trigonal Te2Se in P-3m1, trigonal by r²SCAN → cell volume per atom 29 Å³ per atom
rhombohedral cadmium metastannate in R3c, rhombohedral by HSE → computed direct gap Eg^dir 2.47 eV, computed energy gap including spin-orbit interaction 2.46 eV [experiment: CdSnO3 (Pnma): band gap 3.0 eV (powder); CdSnO3 (perovskite): band gap 3.0 eV]
orthorhombic NaB9As2P8 in C222, orthorhombic by GGA-PBEsol → magnetic moment per atom 0.0 Bohr magnetons per atom
rhombohedral Pb2GaTaO6 in R3, rhombohedral, thallium dopant on a lead site (Tl_Pb) by the study of a defect (r²SCAN, against HSE06's band edges) → defect formation energy at mid-gap under the most favorable growth conditions -0.01 eV
monoclinic AuHf30SbC15TeBr28 in Cm, monoclinic, (001) surface by RPBE → RPBE ΔE_ads(*H) -0.49 eV
Ra4Sr3O2(O2)5 in C2/c by HSE → computed band-gap energy 3.7 eV
tetragonal MoNi14Si in P4/mmm, tetragonal, (101) surface by r²SCAN (remark: on the MoNi7 side of (101), N next to Mo, H to Ni) → EFS(NH3 dissociation, adjacent fragments, r²SCAN) -1.34 eV
tetragonal Al4CON2 in I-42m, tetragonal, (102) surface by r²SCAN → surface energy 2.4 J/m²
rhombohedral KMn2(PO4)3 in R-3, rhombohedral by r²SCAN+U → largest atomic magnetic moment 2.64 Bohr magnetons, magnetization 0.00 T, energy by which FM order is favored over the best competing order -3 meV per magnetic atom
orthorhombic HgSiS3 in Pnma, orthorhombic by r²SCAN → E_form -0.5 eV per atom
orthorhombic CuGeSi3As3 in Pmn21, orthorhombic by r²SCAN → magnetic moment per atom 0.0 Bohr magnetons per atom
orthorhombic Tl2U2O7 in Imma, orthorhombic by r²SCAN → E_form -2.7 eV per atom
SrSnTe2 in Fd-3m by HSEsol → computed direct gap Eg^dir 2.00 eV, density ρ 5.62 g/cc, energy above the lowest-energy combination of other phases 60 meV atom⁻¹
cubic ScHf6N8 in Fm-3m, cubic by r²SCAN+rVV10 → crystal elongation from the Wulff construction 1, equilibrium crystal shape (ECS) flatness 1, average surface energy of the equilibrium crystal shape 1.92 J/m², 5 nm particle formation energy -1.793 eV per atom
BaSnAs2 in I4/mcm by r²SCANh → computed band-gap energy 0.5 eV
normal spinel Mg2SnO4 in Fd-3m by r²SCAN → density ρ 4.88 g/cc, energy above the lowest-energy combination of other phases 37 meV atom⁻¹, cohesive energy Ec 5.05 eV per atom [experiment: density 4.74 g/cm³]
LaZr3N5 in Cmcm, (132) surface by r²SCAN → surface energy 1.4 J/m²
orthorhombic LGSe by r²SCAN+rVV10 → incompressibility 41 GPa
tetragonal Bi3O2S2I in P4mm, tetragonal by r²SCAN+D4 → density ρ 7.58 g/cc
tetragonal ScVCo2Bi2 in I-42d, tetragonal by r²SCAN → cell volume per atom 18 Å³ per atom
triclinic Bi3GeVMoO12 in P1, triclinic, (010) surface by r²SCAN (remark: may be polar) → surface energy 0.4 J/m²
trigonal Cs2RbSc9Hf6N18 in P-31m, trigonal by r²SCAN → magnetic moment per atom 0.0 Bohr magnetons per atom
monoclinic Cs20Li2Cu8TiNb8MoTe40 in C2, monoclinic by r²SCAN → Debye sound velocity 1.12 km/s, maximum sound velocity over all directions 3.03 km/s, min. single-crystal sound speed (all directions) 0.45 km/s, longitudinal acoustic impedance of the polycrystalline aggregate 9.8 MRayl, Cahill minimum thermal conductivity κ_min at 300 K 0.20 W/m·K
cubic Hf3GeO8 in P-43m, cubic by DD-r²SCANH with spin-orbit coupling → computed band-gap energy 6.9 eV
Cr7C5 in C2/m by r²SCAN → largest atomic magnetic moment 1.58 Bohr magnetons, magnetization 0.00 T, absolute value of the spin polarization at EF 0.00 %
monoclinic Mo3(OH)I5 in C2/c, monoclinic by r²SCAN → elastic shear modulus 6 GPa, Young modulus 15 GPa
orthorhombic Hf4Zr4TlSi8Sb4Te4 in Cmmm, orthorhombic by r²SCAN+rVV10 → elastic shear modulus 43 GPa, Young modulus 106 GPa
orthorhombic Co8Ge in Pmmn, orthorhombic by r²SCAN → density ρ 8.99 g/cc, energy above the lowest-energy combination of other phases 53 meV atom⁻¹, cohesive energy Ec 4.60 eV per atom, total DOS at the Fermi energy 0.72 per eV per atom
triclinic CaTi2O5 in P1, triclinic by HSE → computed direct gap Eg^dir 3.32 eV, density ρ 4.00 g/cc, energy above the lowest-energy combination of other phases 45 meV atom⁻¹
cubic Mg3CdTe4 in P-43m, cubic by r²SCAN+rVV10 → cell volume per atom 34 Å³ per atom
Fe15Al32 in P4/mmm by r²SCAN → incompressibility 110 GPa
tetragonal MnGeO4 in P4/m, tetragonal by r²SCAN → cell volume per atom 11 Å³ per atom